Calculated properties

Within PET-MAD-S 1.6 (machine-learned potential), ReSeTe in F-43m is found to have a mean atomic volume of 22.4 Å³ per atom.

Within DFT-r2SCAN, the (11-20) surface plane of tantalum molybdenum gallium carbide Ta3MoGa2C2 in P3m1 (6.2 Å film) is found to have a mean nearest-neighbour (NN) spacing of 2.215 Å, a distance between the top and bottom atomic planes of the slab of 4.760 Å and a shortest interatomic distance of 1.995 Å.

Y4AgIn intermetallic in P4/mmm was studied in PET-OMat-S (machine-learned potential), where its bulk modulus B equals 49 GPa.

A (100) slab of RbO2 (rubidium hyperoxide) (about 10 Å thick) was studied in DFT-PBEsol, where its DOS within ~0.2 eV of EF equals 1.973 states/eV per atom.

Within DFT-r2SCAN, the (110) surface plane of WMo2Cr intermetallic in P4mm (4.3 Å film) is found to have a surface energy σ of 3.05 J/m².

PtAu3 in Pmmm was studied in DFT-r2SCAN, where its calculated E_gap equals 0.00 eV.

Within HSEsol, the (101) surface plane of MgSc4Al5 intermetallic in P4/mmm (6.2 Å film) (remark: doubtful: it includes the strain energy of another functional's geometry) is found to have a surface energy σ of 1.49 J/m².

Within r2SCAN+rVV10+SOC, Rh2ZnIn2 in P4/mbm is found to have a DOS within ~0.4 eV of EF of 0.387 states/eV per atom.

Pt substituting for Si (site 1 of 2) in SiO2 in P-1 (1 in 12) was studied in DFT-r2SCAN (remark: doubtful: two programs disagree under PBEsol), where its maximum local spin moment equals 0.951 μB.

Mg4Sn3 intermetallic in Immm was studied in DFT-PBEsol, where its enthalpy of formation equals -0.16 eV per atom.

Within DFT-r2SCAN, a neutral Sc vacancy (site 2 of 5) in Sc7AlN8 in P2/m (32-atom cell, from the pure elements) is found to have a ΔEf of 10.33 eV.

Within DFT-r2SCAN, the (110) surface plane of barium strontium telluride BaSrTe2 in P4/mmm (13.6 Å film) is found to have a calculated E_gap of 2.12 eV.

Within TM, In3AlAsSb3 in P3m1 is found to have a DOS within ~0.4 eV of EF of 0.059 states/eV per atom.

Within DFT-r2SCAN, the (100) surface plane of MoCr3Rh4 intermetallic in I4/mmm (9.3 Å film) (remark: not the ground state; doubtful: it includes the strain energy of another functional's geometry) is found to have a surface energy σ of 2.34 J/m².

A (100) slab of HfO2 (hafnium dioxide) (about 7 Å thick) was studied in DFT-PBEsol, where its CBM depth below vacuum equals 2.10 eV.

Within r2SCAN+rVV10, LiCrSe2 in R-3m is found to have a calculated E_gap of 0.99 eV.

Within mBEEF, the (10-10) surface plane of rhodium palladium arsenide RhPdAs in P-62m (11.1 Å film) is found to have a DOS within ~0.2 eV of EF of 0.375 states/eV per atom.

Within HISS, the barium palladium silicide BaPdSi3 in I4mm is found to have a calculated E_gap of 0.00 eV.

Within rev-vdW-DF2, a neutral sulfur-site vacancy (V(S)) (next to 2 Ta and 1 Zr) in a sheet of zirconium tantalum sulfide Zr2TaS6 (27-atom cell) (remark: doubtful) is found to have a DOS within ~0.4 eV of EF of 0.354 states/eV per atom.

Zn3CuO4 in Pm-3m was studied in DFT-HSE06, where its DOS within ~0.4 eV of EF equals 0.104 states/eV per atom.

In the lab, CdS (P63mc) shows an electron affinity of 4.5 eV. Within DFT (LDA), the (11-20) surface of CdS in R3m (8.2 Å film) is found to have a CBM depth below vacuum of 4.59 eV.

The (001) surface plane of MnNi2 intermetallic in I4_1/amd (5.4 Å film) was studied in DFT-HSE06 (remark: doubtful), where its work function φ equals 4.36 eV.

Measurements on Sr2RuH6 (Fm-3m) find a volume of 12.19 Å³/atom (diffraction). Sr2RuH6 in Fm-3m was studied in r2SCANh, where its mean atomic volume equals 12.1 Å³ per atom.

A lead-on-aluminum substitution (Pb(Al)) (site 2 of 4) in Ga2Al4AsSb5 in P3m1 (1 in 16) was studied in DFT (LDA) (remark: doubtful: it includes the strain energy of another functional's geometry), where its substitution energy equals 1.31 eV.

Within DFT (LDA), a two-dimensional crystal of ZrSnS2Te2 in Pm (3 layers) is found to have a calculated E_gap of 0.00 eV.

Rb2LiCrI6 in P-3m1 was studied in DFT-PBEsol, where its net spin moment equals 0.30 μB per atom.

The (110) surface plane of Ca5Pd4Ag intermetallic in P4/mmm (9.9 Å film) was studied in DFT (LDA), where its work function φ equals 3.21 eV.

Within DFT-r2SCAN, Si8C2SnGe5 in Fmm2 is found to have a mass density of 4.047 g/cm^3, a mean nearest-neighbour (NN) spacing of 2.266 Å, an a-axis lattice constant of 7.461 Å, a b of 7.491 Å, a c-axis length of 21.45 Å and an average distance from Ge to its 4 nearest neighbors of 2.353 Å.

Within r2SCAN+rVV10, Ge substituting for Ti in 1T-TiTe2 in P-3m1 (11.1% Ge) is found to have a DOS within ~0.4 eV of EF of 0.414 states/eV per atom.

Within MACE-MPA-0 (machine-learned potential), a neutral palladium-site vacancy (V(Pd)) in CaPdIn5 intermetallic in P4/mmm (28-atom cell, from the pure elements) is found to have a ΔEf of 1.74 eV.

A neutral P vacancy (site 1 of 2) in In2NP in P3m1 (32-atom cell, from the pure elements) was studied in SevenNet-l3i5+D3(BJ) (machine-learned potential), where its ΔEf equals 1.01 eV.

Si substituting for As in CaPd2PAs in I4mm (1 in 9) was studied in SevenNet-l3i5 (machine-learned potential), where its substitution energy equals -0.24 eV.